Task: estimate the LDA result for monoclinic ReW7 (C2/m, #12).
Answer: DOS within ~0.2 eV of EF 0.610 states/eV per atom

Q: What does r2SCAN give for orthorhombic CdYRbN2 (P222, #16)?
A: The computed minimum direct energy gap is 0.661 eV.

Task: estimate the PET-OMat-S (machine-learned potential) result for rhombohedral AgKBr3 (R3c, #161).
Answer: E_f -0.99 eV/atom

Q: What does PET-MAD-S 1.6 (machine-learned potential) give for cubic AgPdTiSi (F-43m, #216)?
A: The elastic stiffness constant C11 is 157.6 GPa, the elastic stiffness constant C12 is 138.0 GPa and the elastic stiffness constant C44 is -0.49 GPa.

Task: estimate the PBE result for MgSn5O6 (P3m1).
Answer: computed minimum direct energy gap 1.177 eV

Q: What does PBEsol give for tetragonal ordered Fe2As0.5P0.5 (P4mm, #99) (-2.4% biaxial strain in the (001) plane)?
A: The lattice parameter a is 3.407 Å, the cell parameter along the c axis is 5.807 Å, the ρ_calc is 8.111 g/cc, the average nearest-neighbor distance is 2.243 Å, the shortest Fe–neighbor distance in the first coordination shell is 2.199 Å and the maximum first-shell bond length around iron is 2.741 Å.

Task: estimate the PBEsol result for trigonal NiGeS2 (P-3m1, #164).
Answer: DOS within ~0.2 eV of EF 0.619 states/eV per atom and mean Fermi velocity ⟨vF⟩ 4.708 10⁵ m/s

Q: What does PBE give for tetragonal Bi2LuO4Br (P4/mmm, #123)?
A: The V/N is 17.5 Å3/atom.
Experimentally, it has a volume of 16.82 Å³/atom (diffraction).

Q: What does LDA (VWN) give for hexagonal Mg3Au (P63/mmc, #194)?
A: The computed electronic band gap is 0.00 eV.

Q: What does PBE give for HfZr3O8 (I-42m) (+2.25% biaxial strain in the (001) plane, other dimensions held) (remark: doubtful)?
A: The shortest Hf–neighbor distance in the first coordination shell is 2.102 Å and the maximum first-shell bond length around hafnium is 2.102 Å.

Task: estimate the r2SCAN result for PtIn2 (Fm-3m).
Answer: bulk modulus B0 107 GPa

Task: estimate the PET-OMat-S (machine-learned potential) result for orthorhombic Al3Ga3Sb4As2 (Pmm2, #25).
Answer: Voigt–Reuss–Hill shear modulus 31.37 GPa, Young's modulus E in the Hill approximation 77.99 GPa, Poisson's ratio νH in the Hill approximation 0.243, empirically predicted hardness HV 4.737 GPa, speed of sound (longitudinal, polycrystalline) 4.484 km/s and polycrystalline shear wave velocity 2.613 km/s